{"compound": "ordered Cd0.75Zn0.25Se", "space_group": "Amm2, no. 38", "method": "DD-RSH-CAM", "calculated smallest direct gap [eV]": 1.986}
{"compound": "tantalum monosulfide (TaS)", "space_group": "P6_3/mmc, no. 194", "method": "HSE", "softest optical mode frequency at q = 0 (negative if unstable) [cm⁻¹]": 106.2}
{"compound": "calcium lutetium lithium sulfide CaLuLiS3", "space_group": "C2/m, no. 12", "method": "r²SCAN", "orientationally averaged effective hole mass (harmonic average) [m_0]": 0.631}
{"compound": "ordered Mg0.25Hg0.5Zn0.25Se", "space_group": "R3m, no. 160", "method": "PET-OMAD-S (machine-learned potential)", "G_VRH [GPa]": 15.42, "aggregate Young's modulus Y (VRH) [GPa]": 42.02, "elastic stiffness constant C11 [GPa]": 75.37, "elastic stiffness constant C12 [GPa]": 39.91, "elastic stiffness constant C13 [GPa]": 36.13, "elastic stiffness constant C33 [GPa]": 84.27}
{"compound": "Ti4Ru3Cu intermetallic", "space_group": "Pmmm, no. 47", "method": "GGA-PBEsol", "K0 [GPa]": 208}
{"compound": "D022 TaAl3", "space_group": "I4/mmm", "system": "-1% biaxial strain in the (100) plane", "method": "GGA-PBEsol", "softest optical mode frequency at q = 0 (negative if unstable) [cm⁻¹]": 167.6}
{"compound": "aluminum chloride oxide (AlOCl)", "space_group": "Pmmn, no. 59", "method": "r²SCAN+D3(BJ)", "remark": "without LO-TO splitting", "maximum zone-center phonon frequency (no LO-TO splitting) [cm⁻¹]": 828}
{"compound": "Ga2In2NAs3", "space_group": "Cm, no. 8", "method": "PET-OMAD-S (machine-learned potential)", "K0 [GPa]": 71}
{"compound": "Zn3Se2Te", "space_group": "Imm2, no. 44", "method": "MS2", "remark": "doubtful: it includes the strain energy of another functional's geometry", "enthalpy of formation [eV/atom]": -0.6}
{"compound": "SnZnAu2S3Se", "space_group": "P1, no. 1", "method": "GGA-PBEsol", "G_VRH [GPa]": 15.68, "aggregate Young's modulus Y (VRH) [GPa]": 41.58, "isotropic Poisson ratio (VRH)": 0.326, "vL (polycrystal) [km s⁻¹]": 2.949, "vt (polycrystal) [km s⁻¹]": 1.498}
{"compound": "BiGa3Se4Te2", "space_group": "Cm, no. 8", "system": "lattice parameters set to BiSb3Se4Te2 values", "method": "rVV10", "remark": "doubtful: the gap is so narrow that the bands may be crossed or inverted", "calculated smallest direct gap [eV]": 0.135}
{"compound": "ordered Sc0.5In0.5N", "space_group": "P-3m1, no. 164", "method": "GW (G₀W₀@HSE06)", "calculated bandgap [eV]": 1.9}
{"compound": "Tl4GeBi2S", "space_group": "I-42m, no. 121", "method": "HISS", "calculated bandgap [eV]": 0.0}
{"compound": "GaIn5P5As", "space_group": "P3m1, no. 156", "system": "+2% equibiaxial strain in (11-20)", "method": "r²SCAN", "mean atomic volume [Å^3/atom]": 26}
{"compound": "Sb4Se3", "space_group": "R-3m, no. 166", "system": "P = 1 GPa", "method": "optPBE-vdW", "softest optical mode frequency at q = 0 (negative if unstable) [cm⁻¹]": 31.01}
{"compound": "VPd3", "space_group": "P4/mmm", "method": "SevenNet-0 (machine-learned potential)", "ω_max(Γ) of the simulation cell [cm⁻¹]": 252.3}
{"compound": "strontium palladium platinum phosphide Sr2PdPtP2", "space_group": "Pc, no. 7", "method": "GGA-PBEsol", "density of states N(E) averaged over approximately EF ± 0.4 eV [states/eV per atom]": 0.426, "G_VRH [GPa]": 41.78, "aggregate Young's modulus Y (VRH) [GPa]": 108.9, "isotropic Poisson ratio (VRH)": 0.303, "vL (polycrystal) [km s⁻¹]": 4.558, "vt (polycrystal) [km s⁻¹]": 2.423}
{"compound": "aluminum orthoniobate (AlNbO4)", "space_group": "P2/c, no. 13", "method": "mBJ", "effective mass of electrons [m_0]": 1.73}
{"compound": "cesium magnesium silver sulfide CsMgAgS2", "space_group": "Cmme, no. 67", "system": "-3% equibiaxial strain in (010)", "method": "HSE", "mean atomic volume [Å^3/atom]": 27}
{"compound": "TiCoPtGa intermetallic", "space_group": "I-4m2, no. 119", "system": "P = 8 GPa", "method": "r²SCAN", "mean atomic volume [Å^3/atom]": 13}
{"compound": "strontium copper oxide SrCu2O2", "space_group": "I4_1/amd, no. 141", "system": "under uniaxial strain of +1% in the [001] direction", "method": "r²SCAN+D4", "softest optical mode frequency at q = 0 (negative if unstable) [cm⁻¹]": 56.08, "orientationally averaged electronic relative permittivity εr,∞": 5.587, "zero-frequency electronic refractive index (directional average)": 2.364, "optical birefringence (extraordinary minus ordinary)": -0.084}
{"compound": "gallium aluminum nitride GaAl2N3", "space_group": "P-3m1, no. 164", "system": "under uniaxial strain of -1% in the [11-20] direction", "method": "DFT-LDA", "strain energy [meV per atom]": 1.459, "uniaxial normal stress (compression negative) [GPa]": -5.392}
{"compound": "InNaRb2ICl3", "space_group": "Pm, no. 6", "method": "HSE", "calculated density [g/cm³]": 3.065, "mean distance to the closest neighbouring atom [angstrom]": 3.046, "a [angstrom]": 8.354, "cell parameter along the b axis [angstrom]": 4.481, "c lattice constant [angstrom]": 8.497, "lattice angle β of the conventional cell [°]": 112.6}
{"compound": "LiTaRuSn intermetallic", "space_group": "F-43m, no. 216", "method": "r²SCAN", "effective mass of electrons [m_0]": 0.44}
{"compound": "L12 Pt3Fe", "space_group": "Pm-3m, no. 221", "system": "under uniaxial strain of +1.5% in the [110] direction", "experiment": "unstrained Pt3Fe (Pm-3m): ordered moment = 3.3 μB (for Fe, neutron diffraction)", "method": "AM05", "remark": "not the ground state", "density of states N(E) averaged over approximately EF ± 0.2 eV [states/eV per atom]": 1.223, "average electron speed at the Fermi level [10⁵ m/s]": 2.911, "electron spin polarization in an energy window around EF [%]": -44.24, "maximum local spin moment [μB]": 3.235}
{"compound": "ordered Sc0.5Ga0.25Al0.25N", "space_group": "P2/m, no. 10", "system": "under uniaxial strain of +1% in the [100] direction", "method": "r²SCAN", "a [angstrom]": 5.305, "cell parameter along the b axis [angstrom]": 3.068, "c lattice constant [angstrom]": 5.351, "calculated density [g/cm³]": 4.936, "mean distance to the closest neighbouring atom [angstrom]": 2.136, "minimum first-shell coordination distance d_min of Sc [angstrom]": 2.197}
{"compound": "chromium hafnium tungsten nitride CrHfWN3", "space_group": "P3m1, no. 156", "method": "GGA-PBEsol", "mean atomic volume [Å^3/atom]": 10}
{"compound": "TiSb2O6F2", "space_group": "P-3", "method": "DFT-LDA", "elastic stiffness constant C33 [GPa]": 51.26, "elastic stiffness constant C44 [GPa]": 8.55, "isotropic Poisson ratio (VRH)": 0.344}
{"compound": "ordered Mg0.4Cd0.6Se", "space_group": "I-4m2, no. 119", "method": "r²SCAN", "remark": "doubtful: two programs disagree under PBEsol", "αV/3 (300 K) [10⁻⁶/K]": 4.084}
{"compound": "Hg4ZnMgSe4Te2", "space_group": "Cm, no. 8", "system": "P = 4 GPa", "method": "GGA-PBEsol", "remark": "without LO-TO splitting", "maximum zone-center phonon frequency (no LO-TO splitting) [cm⁻¹]": 303}
{"compound": "WZnSrBaO6", "space_group": "F-43m, no. 216", "method": "LDA+U", "mean atomic volume [Å^3/atom]": 12}
{"compound": "TiSnS2Se2", "space_group": "P3m1, no. 156", "system": "P = 4 GPa", "method": "rVV10", "softest optical mode frequency at q = 0 (negative if unstable) [cm⁻¹]": 22.93}